Computed values

formula; symmetry; case; theory; result; expt.
Cu1 Ta1 Zn1; Imma; -; PBE; net magnetic moment μ 0.13 μB per atom; -
P2 S1 Se2; C2; -; r2SCAN+rVV10; formation energy from the elements -0.11 eV per atom; -
AgCO2; C2/m; -; r2SCAN+D4; formation energy from the elements -0.86 eV per atom; Ag2C2O4 (P21/c): formation enthalpy = -669 kJ/mol
Hf1 Os4 Zr3; I4/mmm; -; PBEsol; bulk resistivity at room temperature 3.9 micro-ohm cm; -
BaIr; P63/mmc; -; PBEsol, from the Fermi surface; average plasma frequency 4.97 eV; -
C16 Cs4 Mg1; P-3m1; -; r2SCAN; average volume per atom 23.5 A^3/atom; -
Cr2 Ni1 S4; C2/m; -; r2SCANh; "r2SCANh band gap 1.39 eV; difference between the direct and fundamental band gaps (r2SCANh) 0.14 eV"; -
Ag1 Al2 As1 Se2; I-4m2; -; HSE06; theoretical energy band gap 1.89 eV; -
Mo1 Ni1 P2; P6_3/mmc; -; r2SCAN; "crystallographic density Dx 6.72 g cm⁻³; decomposition energy (negative if stable) -30 meV per atom; cohesive energy of the solid 4.89 eV per atom; D(EF) 0.26 per eV per atom"; -
Rh2Cu2Sb; R-3m; -; r2SCAN+rVV10; theoretical energy band gap 0.00 eV; -
Ag1 Cs2 I5 Pd1; P4/mmm; -; r2SCAN+rVV10; me* 0.23 m₀; -
2H-MoS2; P63/mmc; -; r2SCAN+D4; formation energy from the elements -0.99 eV per atom; formation enthalpy = -276.1 kJ/mol (molybdenite, C7, 298.15 K)
Br8 Ge1 Pb3; R-3m; -; a switching path; intrinsic coercive field 0.0 MV/cm; -
Co1 Lu1 Si1; Pnma; -; r2SCAN; rms Fermi velocity 2.62 10⁵ m/s; -
Ba2 Sr2 Tl1; I4/mmm; wavelength: 555, thickness: 10; PBEsol; "plasma energy (minimum over polarisation directions) 1.26 eV; ωp,mid/ωp,max (principal values) 1; optical reflectivity at a wavelength of 555 nm 56 %; plasmonic FOM (−Re ε/Im ε) at 555 nm 0.57; lightness index L* 79; CIE a* 3"; -
MgIr4Al3; P4/mmm; -; r2SCAN; "crystallographic density Dx 13.25 g cm⁻³; cohesive energy of the solid 6.06 eV per atom; D(EF) 0.139 per eV per atom"; -
Ca2ZnWO6; P21/c; -; r2SCAN+rVV10; "crystallographic density Dx 6.12 g cm⁻³; decomposition energy (negative if stable) 0 meV per atom; cohesive energy of the solid 5.92 eV per atom"; -
Ba1 Nb4 O6; P4/mmm; -; r2SCAN+rVV10; "crystallographic density Dx 7.01 g cm⁻³; decomposition energy (negative if stable) -5 meV per atom; cohesive energy of the solid 6.94 eV per atom; D(EF) 0.21 per eV per atom"; -
Br3 Ca1 K1; Cmcm; -; r2SCAN+rVV10; "min. optical phonon freq. 43 cm⁻¹; highest Γ-point phonon frequency including LO–TO splitting 254 cm⁻¹; total hyperbolic bandwidth 117 cm⁻¹; ω_min of the polar optical modes 43 cm⁻¹"; -
La2GeI2; P-3m1; -; r2SCAN+rVV10; average volume per atom 37.7 A^3/atom; volume = 37.29 Å³/atom (diffraction)
FeAsS; P21/c; -; r2SCAN; static dielectric constant ε0 30.4; -
I1 K1 O3; P2_12_12_1; -; r2SCAN; "highest zone-centre vibrational wavenumber excluding the longitudinal-optical (LO) shift 797 cm⁻¹; frequency of the most intense Raman mode in the 700–1400 cm⁻¹ range 757 cm⁻¹; Raman scattering efficiency of the strongest peak in the 700–1400 cm⁻¹ range 1294.4 10⁻⁹ per cm and steradian; total Raman scattering efficiency in the 700–1400 cm⁻¹ range (excluding LO modes) 2401.5 10⁻⁹ per cm and steradian; Raman area ratio A_peak/A_total (strongest peak within 700–1400 cm⁻¹ over full spectrum) 39 %"; -
C1 Ir1 Lu1; P4_2/mmc; -; r2SCAN+rVV10; "photon-energy span of the hyperbolic band 0.00 eV; C* 5; lightness index L* 75; CIE a* -5; b* (yellowness/blueness) 0.00; plasma energy (minimum over polarisation directions) 4.13 eV"; -
BaTe3; P-421m; temperature: 300; Boltzmann equation in r2SCAN+rVV10; isotropically averaged lattice contribution to the thermal conductivity at 300 K (vdW-corrected r2SCAN) 0.84 W/(m·K); -